Calculated properties

When wurtzite zinc sulfide (wurtzite starting geometry) is calculated with PBE0@PBE, the calculated direct band gap is 4.234 eV. Experimentally, it has a band gap of 3.91 eV (2H, 2 K, gap at Gamma).

When NbTa$_{2}$SbO$_{10}$ [No. 6] is calculated with HSE06@PBE, the calculated direct band gap is 3.359 eV.

We ran HSEsol on YNbO4 [P-4m2] and found that its calculated direct band gap is 3.251 eV. Experiment gives YNbO4 (monoclinic fergusonite, C2/c) a band gap of 4.56 eV (powder, 300 K, diffuse reflectance).

We ran r²SCAN+rVV10 on SrSnBr2I2 [R3m] and found that its calculated direct band gap is 2.518 eV.

When GeSi$_{4}$C$_{5}$ [No. 8] (uniaxial strain ε = +1.5% along [010]) is calculated with HSE06@PBE, the calculated direct band gap is 3.001 eV.

When Ge2BiSbTeSe4 [Cm] (-3.6% biaxial strain in the (100) plane) is calculated with HSE06@PBE, the calculated direct band gap is 0.423 eV.

We ran r2SCAN on Ruddlesden-Popper strontium orthostannate [No. 139] ((001)-plane biaxial strain: +1%) and found that its calculated direct band gap is 3.809 eV. When unstrained Sr2SnO4 (Cmce) is measured, the optical gap is 4.6 eV (roughly, at an unstated temperature, by optical absorption).

When cubic perovskite potassium magnesium fluoride ((001)-plane biaxial strain: +1.2%) is calculated with GW (G₀W₀@PBE), the calculated direct band gap is 11.26 eV.

When Al$_{2}$Ga$_{2}$CdMgO$_{8}$ [No. 44] (uniaxially strained by +2% along [100], zero transverse strain) is calculated with MS2, the calculated direct band gap is 2.927 eV.

We ran GW (G₀W₀@PBE) on HfSSe [C2/m] and found that its calculated direct band gap is 1.138 eV.

When the indium aluminum phosphide In$_{4}$AlP$_{5}$ [No. 44] (8 GPa) is calculated with PBE, the calculated direct band gap is 1.410 eV. In the lab, Al0.2In0.8P (P63mc) shows a band gap of 1.8 eV (nanostructure, 300 K, broad cathodoluminescence peak assigned to the shell).

We ran HSE06@PBE on Al$_{6}$P$_{5}$As [No. 156] (2 GPa) and found that its calculated direct band gap is 3.000 eV.

When wurtzite aluminum arsenide [No. 186] ((10$\bar{1}$0)-plane biaxial strain: +2.4%) is calculated with HSE06@PBE, the calculated direct band gap is 2.253 eV. As measured, unstrained AlAs (zincblende, F-43m) has a smallest direct gap of 2.95 eV (300 K).

We ran PBEsol+D3 on antimony trioxide [No. 56] and found that its calculated direct band gap is 1.979 eV. As measured, it has a band gap of 3.32 eV (powder, UV-Vis diffuse reflectance).

We ran LDA on Cd4SeTe3 [Pmm2] and found that its calculated direct band gap is 0.252 eV.

We ran WC on TiHfSrPbO$_{6}$ [No. 216] and found that its calculated direct band gap is 2.533 eV.